First-principles data

Ca5Mg3Si4 (P-43m, #215)
functional: DFT-HSE06
ΔHf: -0.36 eV atom⁻¹

AlAu2Mg (Fm-3m, #225)
functional: DFT-PBEsol
V/N: 16.5 A^3/atom

Mg2O3Zn (I4/mmm, #139), ε_[110] = -2.4%, uniaxial
functional: rigid-ion Morse (force field)
V/N: 9.3 A^3/atom

Sn3NO4F3 (R3)
functional: DFT-r2SCAN
remark: doubtful: two programs disagree under PBEsol
theoretical band gap Eg: 1.92 eV

B4PAsSb2 (R3m), -1% uniaxial strain along [11-20]
functional: DFT-HSE06
remark: without LO-TO splitting
highest phonon wavenumber at q = 0 (without LO–TO splitting): 782 1/cm

InAl2S3 (C2/m)
functional: HSE06+D3(BJ)
theoretical direct band gap: 2.579 eV
hole conductivity effective mass (directional harmonic mean): 1.196 m_0
polycrystalline shear modulus in the Voigt-Reuss-Hill approximation: 17.47 GPa
E_VRH: 44.52 GPa
Poisson's ratio (Voigt–Reuss–Hill average): 0.274

Hg2MgS8Zn5 (P3m1, #156)
functional: DFT-PBEsol
lowest ω_opt(Γ) (< 0 if imaginary): 20.39 1/cm

Al2Cu2SSe3 (C2, #5)
functional: DFT (LDA)
lowest ω_opt(Γ) (< 0 if imaginary): 55.21 1/cm

Ag2S2Se2SiZn (Fmm2, #42)
functional: DFT-r2SCAN
lowest ω_opt(Γ) (< 0 if imaginary): 40.11 1/cm

Pt2SiTi3 (P4/mmm, #123)
functional: DFT-r2SCAN
electronic density of states near the Fermi level (within about 0.2 eV): 0.846 states/eV per atom

Br6Pb2Sn (R-3m, #166), under 1 GPa
functional: r2SCAN+rVV10
V/N: 33.0 A^3/atom

LiO8 (Cm, #8), shear strain of +1.5% between the [010] and [100] directions
functional: MN15-L
electronic density of states near the Fermi level (within about 0.2 eV): 0.258 states/eV per atom

D022 Pt3V, +1.5% axial strain along [110] at fixed cross-section
functional: DFT-HSE06
theoretical band gap Eg: 0.00 eV

AgAu3Ca2Mg2Zn2 (C2, #5)
functional: DFT-PBEsol
V/N: 20.6 A^3/atom

NaAlS2 (I-42d), on the lattice of AgAlS2
functional: r2SCAN+D3(BJ)
theoretical band gap Eg: 4.31 eV

AgAuC2Ir2Y4 (I4/mmm, #139)
functional: WC
remark: doubtful: it includes the strain energy of another functional's geometry
ΔHf: -0.66 eV atom⁻¹

CaCu2P4 (I4/mmm)
functional: vdW-DF3-opt1
electronic density of states near the Fermi level (within about 0.2 eV): 0.338 states/eV per atom

BiMg2O6Sb (R-3, #148)
functional: DFT-HSE06
theoretical direct band gap: 3.902 eV

Al7Ru2 (P-31m, #162)
functional: HISS
remark: doubtful
electronic density of states near the Fermi level (within about 0.2 eV): 0.362 states/eV per atom

N4Y3Zr (Cmmm, #65)
functional: DFT-HSE06
theoretical band gap Eg: 0.00 eV

KSrAs (F-43m)
functional: DFT (LDA)
electron effective mass: 0.19 m_0

cubic SeZn, +3% axial strain along [111] at fixed cross-section
functional: DSH
theoretical direct band gap: 2.606 eV
observed: unstrained SeZn (cubic, F-43m): band gap 2.6 eV

InSb (Cmcm, #63)
functional: SevenNet-0 (machine-learned potential)
remark: doubtful; without LO-TO splitting
highest phonon wavenumber at q = 0 (without LO–TO splitting): 128 1/cm
observed: InSb (zincblende, F-43m): highest zone-centre phonon 179.6 cm⁻¹ (300 K, polarized micro-Raman)

Au2AsPS8 (C2)
functional: DFT-PBEsol
remark: doubtful
hole conductivity effective mass (directional harmonic mean): 1.205 m_0